[PBE+D3(BJ)] rhombohedral Bi2Se3 in R-3m, sheet, 3 layers: conduction band minimum below the vacuum level = 5.10 eV
[r²SCAN] antimony selenide, I incorporated on the Se sublattice (site 1 of 3) in a sheet, 16.7% I (remark: doubtful): conduction band minimum below the vacuum level = 4.30 eV
[GGA-PBE] MgZn2O3 (11-20) in P3m1, no. 156, 8.2 Å film: conduction band minimum below the vacuum level = 3.96 eV
[LAK] W2MoS4Se2, Fe incorporated on the W sublattice (next to 6 S) in a sheet, 25% Fe: conduction band minimum below the vacuum level = 5.20 eV
[HSE] monoclinic AlNbO4 in C2/m, (100) surface, 17.5 Å film: conduction band minimum below the vacuum level = 4.00 eV
[rev-vdW-DF2] Sb3GaSe4Te2 in Cm, no. 8, 2D sheet, 1 layer (remark: doubtful): conduction band minimum below the vacuum level = 4.92 eV
[PBE+D3] indium antimonide (110), 7.0 Å film: conduction band minimum below the vacuum level = 4.28 eV [expt.: electron affinity = 4.59 eV (single crystal, (110) face, photoelectric threshold minus gap)]
[GGA-PBE] α-SnS in Pnma, (110) surface, 5.7 Å film: conduction band minimum below the vacuum level = 4.32 eV [expt.: SnS (Pnma): electron affinity = 3.65 eV (single crystal, 300 K, XPS and IPES)]
[GGA-PBEsol] lonsdaleite (C) in P63/mmc, (10-10) surface, 4.3 Å film, hydrogen-capped: conduction band minimum below the vacuum level = 1.01 eV
[HSE] NbVO5 (010) in Cm, no. 8, 9.3 Å film: conduction band minimum below the vacuum level = 4.71 eV
[vdW-DF] WMoO6 in Pm, no. 6, 2D sheet, 1 layer (remark: doubtful): conduction band minimum below the vacuum level = 6.97 eV
[PBEsol+D3] hexagonal lithium peroxide (11-20) in P6_3/mmc, no. 194, 7.9 Å film: conduction band minimum below the vacuum level = 2.69 eV
[vdW-DF] rock-salt MgSe in Fm-3m, (110) surface, 11.7 Å film: conduction band minimum below the vacuum level = 3.87 eV
[DFT-LDA] MgCd2ZnO4 (11-20) in P3m1, no. 156, 8.5 Å film: conduction band minimum below the vacuum level = 4.83 eV
[DFT-LDA] silver selenide (100) in Cmcm, no. 63, 9.0 Å film: conduction band minimum below the vacuum level = 4.92 eV
[r2SCAN+D3(BJ)] Bi2OS2 in P4/nmm, no. 129, 2D sheet, 2 layers: conduction band minimum below the vacuum level = 4.19 eV
[GGA-PBE] Al2SbP (11-20) in R3m, no. 160, 8.2 Å film: conduction band minimum below the vacuum level = 4.09 eV
[PBE+D3] aluminum nitride (10-10), 16.1 Å film: conduction band minimum below the vacuum level = 2.66 eV [expt.: AlN (wurtzite, P63mc): electron affinity = 1.9 eV (298 K)]
[GGA-PBEsol] monoclinic zirconia (001), 5.2 Å film: conduction band minimum below the vacuum level = 3.17 eV [expt.: ZrO2 (phase not stated): electron affinity = 2.4 eV]
[RPBE] YSc2InN4 (100) in I-4m2, no. 119, 11.5 Å film: conduction band minimum below the vacuum level = 2.22 eV
[GGA-PBE] tetragonal SrTiO3 in I4/mcm, (100) surface, 11.0 Å film: conduction band minimum below the vacuum level = 3.67 eV [expt.: SrTiO3 (Pm-3m): electron affinity = 3.9 eV]
[PBEsol+D3] GeSiO4 (001) in P2_1/c, no. 14, 4.7 Å film: conduction band minimum below the vacuum level = 3.88 eV
[DFT-LDA] In6TeSe3S2, 2D sheet (remark: doubtful): conduction band minimum below the vacuum level = 4.78 eV
[r2SCAN+rVV10] alpha-GeSe in Pnma, sheet, 1 layer: conduction band minimum below the vacuum level = 3.34 eV [expt.: GeSe (Pnma): electron affinity = 4.27 eV (ionisation energy less the band gap)]
[r²SCAN] AlBP2, 2D sheet: conduction band minimum below the vacuum level = 3.52 eV
[rev-vdW-DF2] SrBiS2F, 2D sheet: conduction band minimum below the vacuum level = 4.47 eV
[DFT-LDA] α-cristobalite silica (100) in P4_12_12, no. 92, 10.2 Å film: conduction band minimum below the vacuum level = 5.15 eV [expt.: SiO2 (amorphous): electron affinity = 0.9 eV (298 K)]
[PBE+D4] wurtzite cadmium sulfide (11-20), 8.4 Å film: conduction band minimum below the vacuum level = 4.28 eV [expt.: CdS (P63mc): electron affinity = 4.5 eV (approximate value)]
[WC] BAlNP (11-20) in R3m, no. 160, 4.7 Å film: conduction band minimum below the vacuum level = 4.72 eV
[GGA-PBE] ScTeCl, Si substituting for Sc in a sheet, under +1% of biaxial strain in its plane, 8.33% Si (remark: doubtful): conduction band minimum below the vacuum level = 4.16 eV
[GGA-PBEsol] wurtzite mercury telluride (10-10), 16.0 Å film: conduction band minimum below the vacuum level = 4.63 eV [expt.: HgTe (F-43m): electron affinity = 5.5 eV]
[r²SCAN] 2H-aluminum phosphide (11-20), 9.7 Å film: conduction band minimum below the vacuum level = 3.84 eV